First-principles data

r2SCAN predicts that Mn2Co (Imma) has a calculated energy gap of 0.00 eV.
GW (G0W0 from r2SCAN) predicts that orthorhombic Cs2SO4 has a calculated energy gap of 8.64 eV.
r2SCAN gives Ag2F5 (P-1, triclinic) a calculated energy gap of 0.44 eV.
HSE06 gives ErZnAsO (P4/nmm, tetragonal) (remark: 4f levels left out) a calculated energy gap of 1.74 eV.
HSE06 predicts that Sn3Se4 (C2/m) has a calculated energy gap of 0.00 eV.
r2SCAN predicts that fluorite-type NbH2 (Fm-3m) has a calculated energy gap of 0.00 eV.
HSE06 predicts that ScAsTe (Pnma) has a calculated energy gap of 0.52 eV.
HSE06 gives HfV3O9 (Ama2, orthorhombic) a calculated energy gap of 2.38 eV.
HSE06 gives MnTi3Se6 (R-3, rhombohedral) a calculated energy gap of 0.56 eV.
HSEsol predicts that Ti2VO4 (Imma, orthorhombic) has a calculated energy gap of 1.80 eV.
HSE06 gives Y2WO6 (I-42m, tetragonal) a calculated energy gap of 5.60 eV.
HSE06 predicts that Al4SiO8 (P2_1, monoclinic) has a calculated energy gap of 6.09 eV. Experiment gives Al4SiO8 (mullite, Pbam) a band gap of 7.7 eV (single crystal, 2:1-mullite).
evGW0 predicts that Zn5TeSe4 (I-4m2, tetragonal) has a calculated energy gap of 2.56 eV.
DD-r2SCANH with spin-orbit coupling predicts that BaAg2GeS4 (I-42m, tetragonal) has a calculated energy gap of 2.07 eV. When it is measured, the band gap is 2.02 eV (tetragonal).
r2SCAN gives Y2Ru (Pnma) a calculated energy gap of 0.00 eV.
optB86b-vdW gives Au2Be (I4/mmm, tetragonal) a calculated energy gap of 0.00 eV.
DD-r2SCANH with spin-orbit coupling predicts that AgCu2PSe4 (I-42m, tetragonal) has a calculated energy gap of 1.02 eV.
r2SCAN gives InSbS4 (I-4) a calculated energy gap of 2.28 eV.
HSE06 predicts that tetragonal SiS2 (I-42d) has a calculated energy gap of 4.20 eV.
r2SCAN predicts that SrCa4O5 (R-3m, rhombohedral) has a calculated energy gap of 3.99 eV.
HSE06 gives CsLiBr2 (P4/nmm, tetragonal) a calculated energy gap of 5.53 eV.
HSE06 gives zircon ScVO4 a calculated energy gap of 4.16 eV. When it is measured, the optical gap is 3.49 eV (77 K, lowest band of the luminescence excitation spectrum).
G0W0 with spin-orbit coupling gives InPS4 (I-4, tetragonal) a calculated energy gap of 3.95 eV. When it is measured, the band gap is 3.44 eV.
HSE06 gives BaSrSiO4 (P2_1/m, monoclinic) a calculated energy gap of 6.32 eV.